Calculated properties

1. monoclinic PbCdBr4 (space group P2/m, no. 10), ultrathin sheet, thickness 1 layer: rev-vdW-DF2 CBM depth below vacuum 4.1 eV
2. K3ZnHg2Sb3 (space group R32): PBE average DOS within approximately ±0.4 eV of the Fermi level 0.058 states/eV per atom, mixing energy relative to KHgSb and KZnSb in the P-6m2 structure 2.367 meV atom⁻¹
3. monoclinic Co2PtNiSi4 (space group Pm, no. 6), Al at the Si position (site 1 of 4), dopant: Al, 6.25%: r2SCAN a-axis length 5.181 Å, b lattice parameter 3.296 Å, lattice parameter c 5.885 Å, mean distance between the dopant and its 8 nearest neighbours 2.499 Å, relative change in volume per atom 0.504 %
4. Mg3ZnF8 (space group Immm): PBEsol theoretical E_gap 5.4 eV
5. trigonal ZnNiTe2(10-10) surface (space group P-3m1, no. 164), thickness t = 3.7 Å: r2SCAN average DOS within approximately ±0.2 eV of the Fermi level 0.414 states/eV per atom
6. monoclinic ScAlN2 (space group C2/m, no. 12): PBEsol E_form -1.6 eV atom⁻¹
7. rhombohedral Zr2N2ClBr (space group R3m, no. 160): PBE+D3(BJ) reciprocal of the direction-averaged inverse hole effective mass 0.968 mₑ
8. In4AlP3Sb2 (space group R3m), (11-20) surface, 4.3 Å film: PBEsol ionization potential (IP) 5.2 eV
9. hexagonal WS2 (tungsten disulphide) (space group P6_3/mmc, no. 194), ultrathin sheet, 4L: PBE ionization potential (IP) 5.0 eV [expt.: WS2 (R3m): ionisation energy 5.74 eV (film, 1 layer)]
10. orthorhombic GeSiO4 (space group C222_1, no. 20), Bi at the Ge position, site fraction 1/4: PBE+D3 total spin moment per cell 1 μ_B, largest local spin magnetic moment μ_spin 0.278 μ_B
11. 1T-tin(IV) selenide, ultrathin sheet, 3L: PBE+D3(BJ) cleaving energy 0.4 J m-2
12. tetragonal Cs2PdI6(1 0 0) surface (space group I4/mmm, no. 139), thickness t = 8.9 Å: HSE06@PBE theoretical min. direct gap 1.652 eV